- SnSi7C6Ge2 (space group Pm), Fe_Si defect (site 6 of 7), x_Fe = 14.3%: WC (remark: doubtful: the cells may differ in a second way, such as a distortion that only some of them made, so their differences needn't come from the stated change) M_tot per cell 2.036 Bohr magnetons, largest atomic spin magnetic moment 1.942 Bohr magnetons
- Ba2TiRuO6 (space group P4/mmm), Nb substituting for Ti, 1 in 4: DFT (r2SCAN) (remark: doubtful) M_tot per cell 7.123 Bohr magnetons
- Ta3V (space group P2/m), neutral V-on-Ta antisite (14-fold site), under -0.8% of biaxial strain in the (001) plane ({211} on the underlying cubic axes), 32-atom cell, Ta-rich: SevenNet-0 (machine-learned potential) E_form -0.36 eV
- HfTaC2 (space group P4/mmm): PET-MAD-S 1.6 (machine-learned potential) c44 118.9 GPa, Poisson's ratio ν_H in the Hill approximation 0.230
- CuInSSe (space group P3m1), (11-20) surface plane, 6.0 Å thick layer: MS2 calculated minimum direct energy gap 0.856 eV [expt.: bulk CuInSSe (alloy, I-42d): band gap 1.2 eV]
- KH2PO3Te (space group Cm), Si substituting for P, 1 in 4: DFT-PBEsol substitution energy -0.83 eV
- Ti5NiBPb2 (space group Amm2): MACE-MPA-0 (machine-learned potential) ΔH_f -0.20 eV atom⁻¹
- spinel ZnGa2O4: DFT-PBE V/N 10.8 Å^3/atom
- Ta2O5 (space group Cmmm), N_O defect (site 3 of 3), x_N = 5%: vdW-DF-cx M_tot per cell 1 Bohr magnetons, largest atomic spin magnetic moment 0.578 Bohr magnetons
- MgNi2Sn (space group Fm-3m), (110) surface, 4.4 Å film: DFT-PBE surface energy σ 0.94 J/m2
- SnPt2S6, nanosheet: DFT (r2SCAN) ionization potential (IP) 6.44 eV
- ZnSiCS (space group R3m), nanosheet, 1 monolayer: PBE+D3(BJ) near-Fermi-level density of states (DOS, window half-width ≈ 0.2 eV) 0.262 states/eV per atom
- Li2HCl (space group R-3m), (10-10) surface plane, 4.8 Å thick layer: HSE06@PBE CBM depth below vacuum 1.94 eV
- Ti2CN (space group R-3m), (11-20) surface plane, 7.6 Å thick layer: DFT-PBE average nearest-neighbour interatomic distance 2.060 angstrom, slab thickness d between the centres of the outermost atoms 6.118 angstrom, minimum interatomic distance 1.998 angstrom
- InGa2Al3Te6, nanosheet: DFT (r2SCAN) (remark: doubtful) ionization potential (IP) 5.29 eV
- PdNi3Si4 (space group Pm): MS2 (remark: doubtful: it includes the strain energy of another functional's geometry) ΔH_f -0.37 eV atom⁻¹